MgSn5O6 [P4mm, #99], biaxially strained by +0.75% in the (001) plane | r2SCAN+D3(BJ) | volume: 17 Å³/atom
Ti2NbVO8 [Pmmm, #47], biaxially strained by -1% in the (001) plane | PBE | volume: 11 Å³/atom
Heusler TiCo2Sn, at 1.5 GPa | PBE | volume: 14 Å³/atom [measured: TiCo2Sn (Fm-3m) at ambient pressure: volume = 14.02 Å³/atom (diffraction)]
In4P2AsSb [R3m, #160] | PBE+D3 | volume: 29 Å³/atom
LiScZn4Ge4 [P4mm] | optB88-vdW | volume: 19 Å³/atom
PbSiC2 [P3m1, #156], ordered P3m1 structure with 12% unlike-atom pairs | PBE | volume: 14 Å³/atom
In3GaSe4 [P3m1, #156], ε_[0001] = +0.5%, uniaxial | PET-OMAD-S+D3(BJ) (machine-learned potential) | volume: 26 Å³/atom
CdSe [P63/mmc] | r²SCAN | volume: 23 Å³/atom [measured: CdSe (P63mc): volume = 28.05 Å³/atom (diffraction)]
MnS2 [Pnma], +0.8% biaxial strain in the (001) plane | PBEsol | volume: 16 Å³/atom [measured: unstrained MnS2 (Pa-3): volume = 18.76 Å³/atom (diffraction)]
TiTaAlC [P-3m1], P-3m1 order with 17% unlike pairs | r²SCAN | volume: 14 Å³/atom
AgCuPtSn [F-43m, #216] | PBEsol | volume: 16 Å³/atom
Ti5Co4Sb4 [R3m, #160] | PBE | volume: 17 Å³/atom
LaIrGe [I4_1md, #109] | vdW-DF-cx | volume: 23 Å³/atom
SiO2 [Cmcm, #63], biaxially strained by +0.5% in the (100) plane | PET-OMAD-S (machine-learned potential) | volume: 19 Å³/atom [measured: unstrained SiO2 (P3221): volume = 13.03 Å³/atom (diffraction)]
Cu2CdSnO4 [P4mm] | vdW-DF-C09 | volume: 13 Å³/atom
CdMg5Te6 [C2, #5], ε_[010] = -1%, uniaxial | LDA | volume: 26 Å³/atom
MnFePtNi [Pmmm, #47], ε_[100] = -3%, uniaxial | PBE | volume: 13 Å³/atom
rutile SnO2 [P42/mnm], +1% biaxial strain in the (001) plane | PBE+D3(BJ) | volume: 12 Å³/atom [measured: unstrained SnO2 (P42/mnm): volume = 11.92 Å³/atom (diffraction)]
Na3As-type Rb3As | PBEsol+D3 | volume: 41 Å³/atom
Mg2Cd4S3Se3 [P3m1, #156] | r²SCAN | volume: 26 Å³/atom
GaAl2Sb3 [Cc] | PET-OMAD-S (machine-learned potential) | volume: 29 Å³/atom
KLiH2O2 [Pm, #6], biaxially strained by -3% in the (100) plane | PBE | volume: 13 Å³/atom
In3AlAs3P [R3m, #160] | PBEsol | volume: 26 Å³/atom
Pd2GeSi [P21] | PBEsol | volume: 15 Å³/atom
Sr2ZrRuO6 [I4/m, #87], biaxially strained by -1.5% in the (001) plane | MACE-MPA-0 (machine-learned potential) | volume: 13 Å³/atom
Na3AgH4O4 [Cm, #8] | PBEsol | volume: 10 Å³/atom
NaBaLaTeO6 [F-43m] | r²SCAN | volume: 14 Å³/atom
CdGa2O4 spinel | MACE-MPA-0+D3(BJ) (machine-learned potential) | volume: 12 Å³/atom
Ba2TiZrO6 [P4/mmm] | PET-OMAD-S (machine-learned potential) | volume: 14 Å³/atom
cubic BaTiO3 | r²SCAN | volume: 13 Å³/atom [measured: volume = 12.86 Å³/atom (diffraction)]
MgCd2S3 [P6_3mc, #186], biaxially strained by +2% in the (10-10) plane | PBE | volume: 26 Å³/atom
SbVO4 [P-6m2, #187] | PBE+D3(BJ) | volume: 12 Å³/atom